Ti3Cu (Pm-3m, cubic), -1% (110) biaxial strain
functional: SevenNet-0 (machine-learned potential)
volume per atom: 15.6 Å^3/atom
measured: unstrained Ti3Cu (P4/mmm): volume 15.53 Å³/atom (diffraction)

ordered AgBa0.5Sr0.25Ca0.25Bi (C2/m, monoclinic)
functional: DFT (PBEsol)
heat of formation: -0.64 eV per atom

MgPd2 (Pnma, orthorhombic)
functional: hybrid DFT (HSE06)
N(E) within ~0.4 eV of EF: 0.180 states/eV per atom

nickel thiophosphate (C2/m, monoclinic), under uniaxial strain of +2% in the [100] direction
functional: rev-vdW-DF2
effective mass of electrons: 1.24 m_0

BaHSeI (P6_3mc, hexagonal), lattice fixed to that of BaHSI
functional: DFT (r2SCAN)
effective mass of electrons: 0.74 m_0

Pd2Se3 (R-3m, rhombohedral), at 2 gigapascals
functional: hybrid DFT (HSE06)
calculated energy band gap: 0.00 eV

NbRu5CoAl5 (I-4m2, tetragonal), at 3 gigapascals
functional: rev-vdW-DF2
N(E) within ~0.4 eV of EF: 0.574 states/eV per atom

Sc3Ag2In (P4/mmm)
functional: DFT (r2SCAN)
volume per atom: 20.8 Å^3/atom

CsLaZnF6 (P312)
functional: PET-MAD-S 1.6+D3(BJ) (machine-learned potential)
Voigt–Reuss–Hill shear modulus: 9.29 GPa
E_Hill: 25.18 GPa
elastic stiffness coefficient c11: 54.18 GPa
elastic stiffness coefficient c12: 38.40 GPa
elastic stiffness coefficient c13: 19.39 GPa
elastic stiffness coefficient c33: 27.99 GPa

PtAu5 (P-62m), -3% uniaxial strain along [1-100], other dimensions held
functional: DFT (r2SCAN)
remark: doubtful
strain energy Es: 13.56 meV per atom

Au5NiAs (P4/mmm)
functional: hybrid DFT (HSE06)
heat of formation: 0.21 eV per atom

hexagonal cadmium telluride, sheared by +3.6% between the [11-20] and [1-100] axes
functional: PET-OMat-S (machine-learned potential)
strain energy Es: 1.759 meV per atom
shear stress: 0.424 GPa

hexalithium uranate (R-3m, rhombohedral), +3% biaxial (0001) strain at constant perpendicular cell length
functional: DFT (r2SCAN)
mean NN distance: 1.996 angstrom
smallest first-neighbour distance of oxygen: 1.987 angstrom
longest center-to-vertex distance in the O coordination polyhedron: 2.109 angstrom

PdPt3GeSi3 (R3, rhombohedral), lattice fixed to that of PdNi3GeSi3
functional: DFT (r2SCAN)
mean NN distance: 2.370 angstrom
average Pt-site bond length (13 nearest neighbors): 2.667 angstrom

rock-salt gallium(III) phosphide (Fm-3m, cubic)
functional: DFT (PBEsol)
volume per atom: 16.5 Å^3/atom
measured: GaP (F-43m): volume 20.24 Å³/atom (diffraction)

MoO2 (Fm-3m)
functional: OFR2
remark: doubtful: it includes the strain energy of another functional's geometry
relative total energy (Pa-3 phase taken as zero): -51.85 meV per atom

KBaSb (F-43m, cubic)
functional: CAM-B3LYP
lowest zone-centre optic mode frequency (negative when imaginary): 94.61 cm⁻¹

VSe (Pnma)
functional: DFT (r2SCAN)
volume per atom: 15.9 Å^3/atom
measured: VSe (P63/mmc): volume 16.59 Å³/atom (diffraction)

Sr2SnZr3O9 (P4/mmm, tetragonal)
functional: PBE0@PBE
calculated energy band gap: 4.74 eV

NaBe4As3 (P4/mmm, tetragonal)
functional: DFT (PBEsol)
remark: doubtful: the cell is unstable against strain in DFT
elastic stiffness coefficient c11: 150.6 GPa
elastic stiffness coefficient c12: 4.01 GPa
elastic stiffness coefficient c13: 18.09 GPa
elastic stiffness coefficient c33: 76.95 GPa
elastic stiffness coefficient c44: -5.50 GPa

Rb2FeSe2O6 (R-3m, rhombohedral)
functional: DFT (PBEsol)
elastic stiffness coefficient c44: 13.68 GPa
maximum site-projected spin moment: 3.493 Bohr magnetons
ν (Hill average): 0.313
longitudinal wave speed cL in a polycrystal: 4.353 km s⁻¹
polycrystalline transverse sound velocity: 2.272 km s⁻¹
Debye temperature ΘD from the average sound velocity: 301.9 K

NbReSe2Te2 (P-6m2)
functional: DFT (LDA)
remark: doubtful: it includes the strain energy of another functional's geometry
heat of formation: -0.24 eV per atom

CaK2Se2 (P-3m1), +0.8% biaxial strain in the (10-10) plane
functional: hybrid DFT (HSE06)
calculated Eg^dir: 3.003 eV
strain energy Es: 0.496 meV per atom
mean in-plane normal stress in the tension-positive convention: 0.250 GPa

Tl6WO12 (R-3, rhombohedral), sheared by +6.75% between the [11-20] and [0001] axes
functional: DFT (r2SCAN)
50th-percentile optical transition energy: 4.609 eV
strain energy Es: 9.647 meV per atom
shear stress: 3.346 GPa